Calculated properties

With AM05, we obtain for trigonal TiCr₂Mo₃N₆ (P3̄1m) a net magnetic moment μ of 0.1 Bohr magnetons per atom.
Calculations on monoclinic TaNbW₂S₂O₆ (Cm) with PET-MAD-S 1.6 (machine-learned potential) (remark: doubtful: the cell and its end members may not have kept one structure) yield an E_mix (ref. TaNbW₂O₈ and TaNbW₂S₈, both Cmm2) of 171.0 meV/atom.
With r2SCAN meta-GGA, we obtain for the (112̄0) surface plane of rhombohedral Mg₂SSe (R3m) (8.3 Å slab) an electron affinity (EA) of 3.0 eV.
Calculations on a neutral Hf vacancy defect (site 1 of 2) in tetragonal Hf₃ZrO₈ (I4̄2m) (24-site supercell, all Δμ = 0 relative to the elemental phases) with DFT (PBE) yield an E_f of 15.9 eV.
Calculations on HfTiS4 (Pc) with DFT (PBEsol) yield a hole effective mass (harmonic mean over directions) of 0.425 mₑ.
Calculations on silver with DFT (PBEsol) (remark: doubtful) yield a DOS near E_F (about ±0.4 eV) of 0.262 states/eV per atom.
With r2SCAN meta-GGA, we obtain for AlF3 (Pm-3m) (remark: doubtful) a hole effective mass (harmonic mean over directions) of 2.229 mₑ.
With DFT (PBEsol), we obtain for the (101̄0) surface plane of trigonal Ti₃CN₂ (P3̄m1) (7.8 Å slab) a work function of 3.9 eV.
Calculations on the (112̄0) surface plane of trigonal Ga₂AlAs₃ (P3m1) (10.0 Å slab) with r2SCAN meta-GGA yield a surface energy σ of 0.8 J m-2.
With DFT (PBE), we obtain for rhombohedral Cd₂HfZrO₆ (R3) a B_0 of 136 GPa.
With HSE06@PBE, we obtain for orthorhombic SiGe₂N₄ (Imma) a calculated E_g of 3.5 eV.
Calculations on Hf2TaNbC4 (C2/m) with DFT (PBE) yield a volume of 12 Å3/atom.
Calculations on P substituting for C in Nb2CAl (R-3m) (1 in 7) with DFT (PBE) yield a substitutional energy of 1.4 eV.
Calculations on a Sb-on-Ge substitution (next to 3 Ge and 1 Si) in monoclinic Ge₂Si (C2/m) (+0.5% equibiaxial strain in (001) ∥ cubic {311}, replacing 1 in every 24) with PW91 (remark: doubtful: it includes the strain energy of another functional's geometry) yield a substitutional energy of 0.8 eV.
With PBE0@PBE, we obtain for rhombohedral Na₂H₆SnO₆ (R3̄) a calculated E_g of 5.9 eV.
In the lab, MoTe2 (P63/mmc) shows an ionisation energy of 4.9 eV ((0001) face, photoemission). Calculations on a sheet of 2H-MoTe2 (P63/mmc) (2 layers) with DFT-LDA yield an ionization energy of 5.0 eV.
With DFT (PBEsol), we obtain for monoclinic ScIn₂Al₃Mg₃O₁₂ (Cm) an enthalpy of formation of -2.7 eV per atom.
Calculations on a Sb-on-Sn substitution in cubic SnSi₃Ge₄ (P4̄3m) (site fraction 1/4) with r2SCAN+rVV10 yield a calculated maximum bandgap in the neighbourhood of the Fermi energy of 0.427 eV and a calculated energy separation between the highest filled and lowest empty states of 0.000 eV.
Calculations on a sheet of HfPtS4 (P2/m) (1 layer) with r2SCAN+D3(BJ) (remark: doubtful: the cell's symmetry or starting geometry may have kept it from a lower structure) yield an electron effective mass of 0.37 mₑ.
With DFT (PBE), we obtain for the (110) surface plane of orthorhombic NbPt₂Al₃ (Pmc2₁) (11.2 Å slab) a calculated E_g of 0.0 eV.
Calculations on a 2D form of monoclinic thorium tritelluride (P2₁/m) (1 layer thick) with HSE06 hybrid DFT yield a calculated E_g of 1.5 eV.
With DFT (PBEsol), we obtain for the (110) surface plane of cubic KNaSe (F4̄3m) (10.3 Å slab) a surface energy σ of 0.2 J m-2.
Calculations on a sheet of MoW2Se3Te3 with DFT (PBE) yield a largest normal-mode wavenumber at the simulation cell's Brillouin-zone center of 297.9 cm⁻¹.
Experimentally, undoped SiO2 (P42/mnm) has an optical gap of 8.75 eV (single crystal, 290 K, optical absorption threshold). With PBEsol+D3(BJ), we obtain for a neutral Si vacancy defect in rutile-type silica (simulation box of 24 atoms) (remark: doubtful: the moment doesn't fit the electron count, so bands are partly filled on this k-mesh) a calculated maximum bandgap in the neighbourhood of the Fermi energy of 5.331 eV and a calculated energy separation between the highest filled and lowest empty states of 0.000 eV.
With WC, we obtain for a neutral Se antisite on the In site (next to 1 In and 3 S) in orthorhombic In₂SeS (Pmn2₁) (32-site supercell, all Δμ = 0 relative to the elemental phases) (remark: doubtful: it includes the strain energy of another functional's geometry) an E_f of 2.3 eV.
With DFT (PBEsol), we obtain for the (110) surface plane of bcc indium (21.5 Å slab) a DOS near E_F (about ±0.2 eV) of 0.453 states/eV per atom.
Calculations on the (010) surface of Hg2ZnSSe2 (Cm) (6.3 Å film) with DFT (PBE) yield an average nearest-neighbour interatomic distance of 2.453 Å, a slab thickness between the outermost nuclei of 4.724 Å and a separation of the closest pair of atoms of 2.276 Å.
Calculations on W3MoO12 (Pmm2) with DFT (PBE) yield a lattice constant a of 5.342 Å, a unit cell dimension b of 10.69 Å and a c of 4.031 Å.
With r2SCAN meta-GGA, we obtain for the (010) surface plane of monoclinic sodium hydroxide (8.4 Å slab) a surface energy σ of 0.5 J m-2.
Calculations on a sheet of GeSb2SeTe3 (R3m) (2 layers) with HSE06 hybrid DFT (remark: doubtful) yield an ionization energy of 5.4 eV.
Calculations on the (112̄0) surface plane of rhombohedral ZrNbBSi (R3m) (6.8 Å slab) with RPBE yield a DOS near E_F (about ±0.2 eV) of 0.763 states/eV per atom.
Calculations on the (101) surface plane of tetragonal CoNiSi₄ (P4/mmm) (9.2 Å slab) with SevenNet-0 (machine-learned potential) yield a surface energy σ of 0.9 J m-2.